Computed values

C7H7NO2S4 (P21/c), at 3 GPa
functional: DD-RSH-CAM
theoretical energy gap: 2.96 eV

La2Pd2ZnCd (P-3m1)
functional: PBEsol
theoretical energy gap: 0.00 eV

monoclinic C6Cl2N4S2 (P21/c), at a pressure of 6 GPa
functional: rVV10
theoretical energy gap: 0.45 eV

Ag2CdSiS3Te (P1)
functional: HSE06
theoretical energy gap: 2.15 eV

rhombohedral C4Cl3CoO4Ge (R3), in the unit cell of C4Cl3CoO4Sn
functional: HSE06+D3
theoretical energy gap: 4.67 eV

C4H12F4O2Se2Sn2 (P-1)
functional: r2SCAN+D3(BJ)+SOC
theoretical energy gap: 4.06 eV

rhombohedral Au4Co3IrTe8 (R-3m)
functional: HSE06
remark: doubtful
theoretical energy gap: 0.22 eV

tetragonal Ru2Ir9Co (P4/mmm), under biaxial strain of -0.5% in the (100) plane
functional: PBEsol+DMFT
theoretical energy gap: 0.00 eV

LaPb (Pm-3m), on the lattice of LaIn
functional: HSEsol+SOC
theoretical energy gap: 0.00 eV

PbHfO3 (Amm2)
functional: GLLB-SC
theoretical energy gap: 4.79 eV
observed: PbHfO3 (perovskite, Pbam): band gap 3.4 eV (optical measurement)

orthorhombic BaEuAg2Cu2Ge4 (C222), +2% [001] uniaxial strain, lateral dimensions fixed
functional: HISS
theoretical energy gap: 0.00 eV

Ca2Ag7AuP4 (Pm), +1.2% biaxial strain in the (001) plane
functional: mBEEF
theoretical energy gap: 0.00 eV

tetragonal Ta8Co (I4/mmm), under biaxial strain of -3% in the (001) plane
functional: LDA
theoretical energy gap: 0.00 eV

orthorhombic Mn2N (Pnnm), under biaxial strain of -1% in the (001) plane
functional: HSE06
theoretical energy gap: 0.00 eV

monoclinic ScAg5 (C2/m)
functional: HSE06
theoretical energy gap: 0.00 eV

Ba2AgLiTe2F2 (P-4m2), +4.5% shear strain between [001] and [100]
functional: GW (G0W0@HSE06)
theoretical energy gap: 3.50 eV